Computed values

Q: What does PET-MAD-S 1.6 (machine-learned potential) give for tetragonal PtNb2 (space group I4/mcm, #140)?
A: The elastic modulus C44 is 76.68 GPa, the Poisson's ratio (Voigt–Reuss–Hill average) is 0.350, the polycrystalline longitudinal elastic wave velocity vl is 5.172 km s⁻¹, the aggregate shear-wave velocity VS is 2.483 km s⁻¹ and the Debye temperature derived from elastic moduli is 318.8 K.

Task: estimate the SevenNet-l3i5 (machine-learned potential) result for tetragonal Ni5GeAs (space group P4/mmm, #123).
Answer: elastic modulus C44 76.28 GPa, Poisson's ratio (Voigt–Reuss–Hill average) 0.355, polycrystalline longitudinal elastic wave velocity vl 5.228 km s⁻¹, aggregate shear-wave velocity VS 2.476 km s⁻¹ and Debye temperature derived from elastic moduli 359.5 K

Q: What does GGA-PBEsol give for tetragonal CoCsO2 (space group P4/nmm, #129) (remark: not the ground state; doubtful: it relaxed to a cell whose proportions differ from the given one's by over 8%)?
A: The elastic modulus C44 is 15.13 GPa, the largest local spin magnetic moment μ_spin is 2.627 μ_B and the Poisson's ratio (Voigt–Reuss–Hill average) is 0.316.
As measured, CoCsO2 (Cmce) has an ordered moment of 2.628 μB (for Co, 300 K, neutron powder diffraction).

Q: What does PET-OMat-S (machine-learned potential) give for tetragonal Cd4SSe2Te (space group I-42m, #121)?
A: The elastic modulus C44 is 21.73 GPa, the Poisson's ratio (Voigt–Reuss–Hill average) is 0.348, the polycrystalline longitudinal elastic wave velocity vl is 3.495 km s⁻¹, the aggregate shear-wave velocity VS is 1.687 km s⁻¹ and the Debye temperature derived from elastic moduli is 180.9 K.